First-principles data

When a (210) slab of SmPtGe [Pnma] is calculated with r2SCAN, the vacuum work function is 3.48 eV.
We ran PBEsol on Ag7Sn [P-6m2] and found that its atomic volume is 17.3 Å³/atom.
When bixbyite Y$_2$O$_3$ is calculated with r2SCAN, harmonic, the maximum phonon wavenumber at the r2SCAN level is 620 cm⁻¹, the min. cell-doubling phonon freq. (r2SCAN, imaginary as negative) is 71 cm⁻¹, the ω$_{upper}$/ω$_{lower}$ of the lowest phonon gap (r2SCAN, 1 if none) is 1.07 and the volumetric heat capacity at 298 K in the harmonic approximation (r2SCAN) is 2.237 MJ/(m³·K).
We ran HSE06 on V$_2$O$_3$(SeO$_4$)$_2$ [C2/c] and found that its calculated minimum direct band gap is 3.80 eV.
We ran r2SCAN on Zr$_5$N$_6$ [C2/m] and found that its lowest principal plasma energy is 4.11 eV, its second-highest principal plasma energy divided by the highest is 0.89, its α$_{sol}$ (flat surface) is 54 %, its daylight transmittance at a film thickness of 10 nm is 79 %, its quasi-static Q$_{LSPR}$ (−ε$_1$/ε$_2$) at 633 nm is 0.00 and its optical reflectance for 633 nm light is 14 %.
We ran r2SCAN on a (101) slab of Y$_4$Pd$_3$Al$_{16}$ [P4/mmm] and found that its surface energy γ is 1.38 J/m2.
We ran Boltzmann equation in the hybrid HSE06 on GeAsN3 [P21] and found that its relative weight of the Wigner coherence term in κ$_{lat}$ at 300 K (BTE with the HSE06 hybrid functional) is 0.21 %, its HSE06 anisotropy ratio (max/min) of the lattice thermal conductivity at 300 K is 1.21, its phonon thermal conductivity κ$_{ph}$ at 300 K in the direction of poorest heat conduction, calculated with HSE06 is 41.73 W m⁻¹ K⁻¹, its HSE06 average phonon linewidth-to-frequency ratio at 300 K is 0.5 % and its average lattice thermal conductivity at 300 K from the Boltzmann transport equation (HSE06) is 46.48 W m⁻¹ K⁻¹.
When GaGeBr [Cmcm] is calculated with r2SCAN, the net magnetization is 0.00 μB per atom.
We ran r2SCAN on MgOsF$_6$ [R$\bar{3}$] and found that its crystallographic density D$_x$ is 5.35 g/cc, its energy above the convex hull of competing phases is 0 meV per atom and its atomisation energy per atom is 4.49 eV/atom.
In experiments on PtGe2 (Pnnm), the volume is 17.39 Å³/atom (diffraction). We ran r2SCAN on PtGe2 [Pnnm] and found that its atomic volume is 17.7 Å³/atom.
When SrMgCoN$_2$ [C2/m] is calculated with Boltzmann equation in r2SCAN, the Wigner coherence term as a fraction of the total lattice thermal conductivity at 300 K (r2SCAN, Boltzmann transport) is 1.53 % and the average frequency-normalised phonon broadening at 300 K at the r2SCAN level is 1.6 %.
We ran anisotropic Eliashberg theory in r2SCAN on Zr$_3$GeN [Cmcm] and found that its r2SCAN superconducting critical temperature from the anisotropic Eliashberg equations is 0.2 K.
We ran HSE06 on Zn$_4$Se$_3$S [I$\bar{4}$2m] and found that its calculated bandgap energy is 2.68 eV.
When SrHfGeO$_5$ [C2/c] is calculated with r2SCAN, of the electrons alone, at long wavelengths, the birefringence δ is 0.067 and the refraction index is 1.874.
We ran r2SCAN on Ga$_2$AlP$_3$ [I$\bar{4}$m2] and found that its formation energy from the elements is -0.60 eV/atom.
When In$_2$Se$_2$S [P6$_1$] is calculated with r2SCAN, the crystallographic density D$_x$ is 4.84 g/cc, the energy above the convex hull of competing phases is 15 meV per atom and the atomisation energy per atom is 3.26 eV/atom.